DFT results

When half-Heusler PtHfGe is calculated with DFT-LDA, the formation energy is -1.0 eV per atom.

We ran DFT (PBEsol) on pyrite-type PtP$_2$ (space group Pa$\bar{3}$) (+3% biaxial (001) strain at constant perpendicular cell length) and found that its mean distance to the nearest neighbour is 2.284 Å, its shortest distance from P to its first shell of neighbours is 2.220 Å and its longest distance from P to its first shell of neighbours is 2.452 Å.

We ran DFT (PBEsol) on ZrTaC2 (space group Imma) and found that its formation energy is -0.8 eV per atom.

When δ-WN (space group P$\bar{6}$m2) (+1% isotropic strain within the (0001) plane) is calculated with DFT (PBEsol), the lowest optical phonon at the zone centre (negative if imaginary) is 465.7 cm⁻¹.

When rhombohedral LaGaO3 (space group R-3c) (-1.5% biaxial strain in the (0001) plane) is calculated with DFT (PBEsol), the mean electron effective mass is 0.51 electron masses.

We ran r2SCAN meta-GGA on Ba2TiSnO6 (space group P4/mmm) (-1% uniaxial strain along [001]) and found that its lattice constant a is 5.758 Å, its lattice constant c is 4.038 Å, its density is 6.662 g/cm³, its mean distance to the nearest neighbour is 2.172 Å, its shortest distance from O to its first shell of neighbours is 1.985 Å and its longest distance from O to its first shell of neighbours is 2.087 Å.

We ran MACE-MPA-0 (machine-learned potential) on Nb$_3$CN$_2$ (space group P$\bar{3}$m1) and found that its formation energy is -0.8 eV per atom.

We ran DFT (PBE) on TaSrSbO$_6$ (space group F$\bar{4}$3m) and found that its volume is 14 Å³ per atom.

When CaCu5-type Ni$_5$La (space group P6/mmm) is calculated with r2SCAN meta-GGA, the net magnetic moment is 0.3 μB per atom.

We ran GFN1-xTB (tight binding) on Ge$_3$Si$_5$ (space group Amm2) (-1% isotropic strain within the (100) plane) (remark: without LO-TO splitting) and found that its highest zone-center phonon frequency is 452 cm⁻¹.

We ran r2SCAN meta-GGA on LuCu4Al8 (space group I4/mmm) (+1% biaxial strain in the (001) plane, other dimensions held) and found that its mean distance to the nearest neighbour is 2.622 Å, its shortest distance from Al to its first shell of neighbours is 2.553 Å and its longest distance from Al to its first shell of neighbours is 3.173 Å.

We ran optB86b-vdW on CdZn4S3Se2 (space group R3m) and found that its calculated smallest direct gap is 1.240 eV.

We ran DFT (PBEsol) on NiPtFe (space group P3m1) (+3% biaxial (0001) strain at constant perpendicular cell length) and found that its density of states within about 0.2 eV of the Fermi level is 0.943 states/eV per atom, its mean Fermi velocity is 3.697 10⁵ m/s, its spin polarisation near the Fermi level is -60.34 %, its largest spin moment on one atom is 2.897 μB, its energy relative to the unstrained cell is 34.21 meV/atom and its mean in-plane stress, positive in tension is 14.06 GPa.

When W$_2$Ti (space group Fmmm) is calculated with DFT (PBE), the transverse speed of sound in a polycrystal is 2.461 km/s and the elastic Debye temperature is 324.9 K.

When FeB-type YNi (space group Pnma) is calculated with DFT-LDA, the density of states within about 0.2 eV of the Fermi level is 0.744 states/eV per atom.

We ran DFT (PBE) on beta-PbF$_2$ (remark: doubtful) and found that its hole mass (harmonic mean over directions) is 5.355 m_e.

When TiZrO$_4$ (space group P2$_1$/m) is calculated with DFT (PBEsol), the formation energy is -3.3 eV per atom. In the lab, TiZrO4 (Pbcn) shows a formation enthalpy of -2024.1 kJ/mol (298 K).

We ran WC on a sheet of SnO and found that its electron affinity is 2.3 eV.

We ran DFT (PBE) on tetragonal ZrOS (space group P4/nmm) (-1.5% biaxial strain in the (001) plane) and found that its volume is 14 Å³ per atom. Experimentally, unstrained ZrOS (P213) has a volume of 15.40 Å³/atom (diffraction).

When FeSrCO$_2$ (space group P4/mmm) is calculated with r2SCAN meta-GGA, the net magnetic moment is 0.4 μB per atom.

We ran DFT (PBE) on ScGe$_2$TaO$_6$ (space group Fm$\bar{3}$m) (under 12 GPa pressure) and found that its volume is 12 Å³ per atom.

When ZrMoCN (space group P3m1) is calculated with DFT (PBEsol) (remark: without LO-TO splitting), the highest zone-center phonon frequency is 636 cm⁻¹.

When PbCdSe$_2$ (space group P4/mmm) is calculated with PET-OMat-S (machine-learned potential), the elastic constant C44 is 16.90 GPa.

When GaLiSe$_2$ (space group R3m) ([1$\bar{1}$00], [0001] shear strain component = +2.4%) is calculated with DFT (PBE), the lowest optical phonon at the zone centre (negative if imaginary) is 52.60 cm⁻¹.

We ran DFT (PBEsol) on Cd$_2$Li (space group P6/mmm) (at the lattice parameters of LiAg$_2$) and found that its calculated band gap is 0.0 eV.

When Si$_3$Sn (space group P$\bar{4}$m2) is calculated with r2SCAN meta-GGA, the bulk modulus is 79 GPa.

When PdCuNi$_2$Co$_2$ (space group P3m1) (uniaxial [0001] strain of +1%) is calculated with DFT (PBE), the volume is 12 Å³ per atom.

When CdYKN$_2$ (space group P$\bar{4}$m2) is calculated with PET-MAD-S 1.6 (machine-learned potential), the elastic constant C44 is 5.26 GPa and the Poisson's ratio (Hill average) is 0.294.

We ran PET-MAD-S 1.6 (machine-learned potential) on 15R-ZnS (under 3 GPa pressure) and found that its volume is 19 Å³ per atom. Experiment gives ZnS (15-layer polytype, R3m) at ambient pressure a volume of 19.85 Å³/atom (diffraction).

When Li$_2$GeMoO$_6$ (space group R$\bar{3}$) ([11$\bar{2}$0], [1$\bar{1}$00] shear strain component = +3%) is calculated with DFT (PBEsol), the lowest optical phonon at the zone centre (negative if imaginary) is 107.8 cm⁻¹, the mean electronic relative permittivity is 6.187 and the long-wavelength refractive index (mean over directions) is 2.487.

When Rh (space group P6$_3$/mmc) is calculated with DFT (PBE), the volume is 14 Å³ per atom. In the lab, Rh (Fm-3m) shows a volume of 13.75 Å³/atom (diffraction).

When In$_5$Ag$_9$ (space group P3m1) is calculated with DFT (PBE) (remark: doubtful: it includes the strain energy of another functional's geometry), the formation energy is 0.1 eV per atom.